Simulation summary

## orthorhombic FeCo2Ir2ZnGa2 [Imma]
r2SCAN results
formation energy: -0.3 eV per atom

## orthorhombic Al2GaPAs2 [Imm2], under +6.75% shear between [100] and [001]
LDA results
remark: doubtful: the differences between the cells may be largely numerical noise or rounding
CBM effective mass: 0.32 mₑ

## tetragonal Ta5Mn4Ni [P4/mmm], at 16 GPa
PBEsol results
optical reflectivity at a wavelength of 589 nm: 60.13 %
refractive index at a wavelength of 193 nm: 1.465

## trigonal Al2TeSe [P3m1]
evGW0@r²SCAN results
theoretical minimum vertical band gap: 2.675 eV

## cubic NaPbRhH6 [F-43m]
PBEsol+DMFT results
largest local d moment surviving at long times in the paramagnet: 0.000 μ_B
maximum equal-time d-shell moment: 1.103 μ_B

## triclinic C10H6I6N2O2 [P-1]
LDA results
remark: doubtful: it includes the strain energy of another functional's geometry
formation energy: -0.2 eV per atom

## tetragonal Ba2WCuO6 [I4/mmm], (001) in-plane biaxial strain of +1%
PBEsol results
cell volume per atom: 13 Å³/atom
lab value: unstrained Ba2WCuO6 (I4/m): volume = 13.37 Å³/atom (diffraction)

## trigonal MgCdZn4Te6 [P3m1]
HSE06 results
theoretical minimum vertical band gap: 1.853 eV
directionally averaged hole effective mass (harmonic mean): 0.348 mₑ